First-principles data

LiOsO3 (#167) | PBE | lattice constant a 5.147 Å | lattice constant c 13.22 Å | density 8.054 g/cm³ | mean distance to the nearest neighbour 1.926 Å | mean distance from Li to its 3 nearest neighbours 1.917 Å [experimental value: a = 5.064, c = 13.211 Å (300 K, neutron powder diffraction)]
HfZrC (Pmn21), (100) surface, 8.3 Å film | r2SCAN (remark: doubtful: it includes the strain energy of another functional's geometry) | surface energy 2.6 J/m²
D022 VNi3, (100) face, 5.3 Å thick film | PET-OMat-S (machine-learned potential) | surface energy 2.7 J/m²
RhSi (#14), (010) face, 6.9 Å thick film | PBE | work function 4.6 eV